{"formula": "B2Br3I3", "sg": "P-6, #174", "case": "pressurized to 1 GPa", "xc": "HSE06+D3", "calculated Eg^dir [eV]": 3.702}
{"formula": "MgZr3N", "sg": "Pm-3m, #221", "xc": "vdW-DF-cx", "Voigt-Reuss-Hill Poisson ratio ν_VRH": 0.272, "polycrystalline longitudinal elastic wave velocity vl [km s⁻¹]": 6.361, "polycrystalline shear wave velocity [km s⁻¹]": 3.561, "θD from elastic constants [K]": 448.3}
{"formula": "MnFe2Si", "sg": "Fm-3m, #225", "xc": "DFT (LDA)", "volume [A^3/atom]": 10.2, "observed": "volume = 10.92 Å³/atom (diffraction)"}
{"formula": "Al2FeCu2", "sg": "I4/mmm, #139", "xc": "DFT-PBEsol", "volume [A^3/atom]": 11.9}
{"formula": "LuV4Cu3O12", "sg": "Im-3, #204", "xc": "DFT (LDA)", "electronic density of states near the Fermi level (within about 0.4 eV) [states/eV per atom]": 0.407, "highest spin magnetic moment among all atomic sites [Bohr magnetons]": 0.000}
{"formula": "CoPd2", "sg": "C2/m, #12", "case": "nonmagnetic calculation", "xc": "r2SCAN-L", "electronic density of states near the Fermi level (within about 0.2 eV) [states/eV per atom]": 2.376}
{"formula": "Li5Si", "sg": "P-62m", "xc": "DFT (LDA)", "electronic density of states near the Fermi level (within about 0.2 eV) [states/eV per atom]": 0.316}
{"formula": "YNi4GaAl2", "sg": "R-3m, #166", "xc": "DFT-PBEsol", "remark": "without LO-TO splitting", "highest optical phonon frequency at Γ [cm⁻¹]": 352}
{"formula": "WCo3Si5", "sg": "I-4m2, #119", "case": "+0.8% (001) biaxial strain", "xc": "DFT-HSE06", "calculated band-gap energy [eV]": 0.00}
{"formula": "TaNbFe4", "sg": "P-3m1", "xc": "DFT-r2SCAN", "E_f [eV atom⁻¹]": -0.05}
{"formula": "stannite-type Cu2HgSnSe4", "case": "-1% (001) biaxial strain", "xc": "DFT-r2SCAN", "R at 589 nm [%]": 28.97, "index of refraction n for 589 nm light": 2.844, "imaginary part of the refractive index at 589 nm": 1.113, "index of refraction n for 193 nm light": 2.008, "imaginary part of the refractive index at 193 nm": 1.725}
{"formula": "Ba2GaAgO4", "sg": "P4/mmm, #123", "xc": "HSEsol", "calculated band-gap energy [eV]": 2.60}
{"formula": "Fe6BN2", "sg": "P-31m, #162", "case": "pressurized to 15 GPa", "xc": "DFT-r2SCAN", "total magnetic moment per atom [μ_B/atom]": 1.67}
{"formula": "Zr3VCN3", "sg": "P4/mmm, #123", "xc": "MACE-MPA-0 (machine-learned potential)", "remark": "not the ground state; without LO-TO splitting", "highest optical phonon frequency at Γ [cm⁻¹]": 483}
{"formula": "Ni3Ag3Ga2", "sg": "Pmmm, #47", "xc": "DFT (LDA)", "electronic density of states near the Fermi level (within about 0.2 eV) [states/eV per atom]": 0.443}
{"formula": "Nb2WSi3C6", "sg": "P3m1, #156", "case": "+1% [1-100] uniaxial strain", "xc": "DFT-HSE06", "calculated band-gap energy [eV]": 0.00}